{"compound": "cubic SrCl₂", "method": "r2SCAN", "volume per atom [Å^3/atom]": 29, "experiment": "volume = 28.30 Å³/atom (diffraction)"}
{"compound": "PbCdSn₂Se₄", "space_group": "C2/m", "method": "r2SCAN", "volume per atom [Å^3/atom]": 27}